Q: What does HSE06 give for Cs12Ag5BiCuTa5Te20Se4 [F222]?
A: The calculated band gap is 1.01 eV.

Task: estimate the HSE06 result for TlScW2O8 [P2/c].
Answer: calculated band gap 3.70 eV

Task: estimate the r2SCAN result for metamunirite (NaVO3).
Answer: calculated band gap 2.93 eV
Measurements on NaVO3 (C2/c) find a band gap of 3.1 eV (powder, 295 K, diffuse reflectance).

Q: What does r2SCAN give for InGeSiAs [I212121]?
A: The calculated band gap is 0.57 eV.

Q: What does G0W0 with spin-orbit coupling give for SrZn2As2 [P-3m1]?
A: The calculated band gap is 1.15 eV.

Task: estimate the HSE06 result for Al4GeC4 [Pnnm].
Answer: calculated band gap 1.74 eV

Task: estimate the HSE06 result for Rb15Ga(BF4)Br15 [R3m].
Answer: calculated band gap 4.75 eV

Task: estimate the HSE06 result for Ca10VO4(PO4)5F2 [Pm].
Answer: calculated band gap 5.63 eV

Task: estimate the HSE06 result for VFeRuAl [F-43m].
Answer: calculated band gap 0.76 eV

Task: estimate the r2SCANh result for BiRhTi4Sn14O40 [P1].
Answer: calculated band gap 1.70 eV

Q: What does HSE06 give for SrSeO3 [P2_1/m]?
A: The calculated band gap is 5.11 eV.

Q: What does HSE06 give for AgHg(BF4)F6 [R-3]?
A: The calculated band gap is 3.18 eV.

Q: What does r2SCANh give for RbCa7W7ReO32 [P-4]?
A: The calculated band gap is 3.69 eV.

Task: estimate the HSE06 result for Li2CaSiS4 [I-42m].
Answer: calculated band gap 3.70 eV

Q: What does HSE06 with spin-orbit coupling give for BiBO3 [Cc]?
A: The calculated band gap is 3.88 eV.

Task: estimate the HSE06 result for pseudowollastonite-type SrGeO3.
Answer: calculated band gap 5.29 eV
In experiments on SrGeO3 (C2/c), the band gap is 5.2 eV (optical transmission).

Task: estimate the HSE06 result for BeZnP4 [P4_1].
Answer: calculated band gap 1.92 eV

Q: What does HSE06 give for ordered In0.8Al0.2As [C2]?
A: The calculated band gap is 0.76 eV.

Q: What does r2SCAN+rVV10 give for Ta6NbPdSe [P4/nmm]?
A: The calculated band gap is 0.00 eV.

Q: What does HSEsol give for Zn35OTe27S7 [P1]?
A: The calculated band gap is 1.61 eV.

Task: estimate the r2SCAN0 result for KZn7Pd7NbF48 [P1].
Answer: calculated band gap 5.09 eV

Task: estimate the DD-r2SCANH with spin-orbit coupling result for Cd2ZnPSCl [Cc].
Answer: calculated band gap 2.57 eV

Q: What does HSE06+D3 give for LiInTe2 [I-42d]?
A: The calculated band gap is 2.47 eV.
As measured, LiInTe2 (I-42d) has a band gap of 1.5 eV (tetragonal, direct).

Task: estimate the r2SCAN result for Sr6Mn2TiGe3O18 [Pmmm].
Answer: calculated band gap 1.16 eV